Calculated properties

crystal, space group, case, observed, method, remark, total magnetic moment per atom [μB/atom]
CoFe6Ni, #123, -, -, DFT-PBEsol, -, 2.17
AgCoCuSn, #216, -, -, DFT (LDA), -, 0.00
Co3InN, #221, -, -, WC, -, 0.52
F5O7V6, #38, "Amm2 ordering, 60% unlike pairs", -, DFT-PBEsol, -, 0.61
CoMnTe, #216, -, -, DFT-PBEsol, -, 1.33
MnNb2O7, #8, -, -, DFT (r2SCAN), -, 0.09
CsCl-type CoHf, -, -, -, DFT-PBEsol, not the ground state; doubtful, 0.33
hexagonal FeGe, P6/mmm, spins ferromagnetic, "FeGe (cubic B20, P213): saturation moment per atom = 0.5 μB", DFT-PBEsol, -, 0.65
ZrVMn, Imma, on the lattice of ZrNbMn, -, r2SCAN+rVV10, doubtful, 0.12
CoMn4O8V, #2, -, -, PBE+U, -, 0.57
FeMnNi3Pd3, #115, +1% isotropic strain within the (001) plane, -, DFT-PBEsol, -, 1.22
L12 NiPt3, Pm-3m, -, -, DFT-PBEsol, -, 0.26
MoReSe4, #187, -, -, PBE+D3(BJ), -, 0.04
Ba2NbO6Ru, #123, -, -, DFT (LDA), -, 0.06
NdS, Fm-3m, -2.4% uniaxial strain along [001], -, hybrid DFT (HSE06), -, 1.55
AlB2Mn2Y2, #15, -, -, DFT-PBE, -, 0.00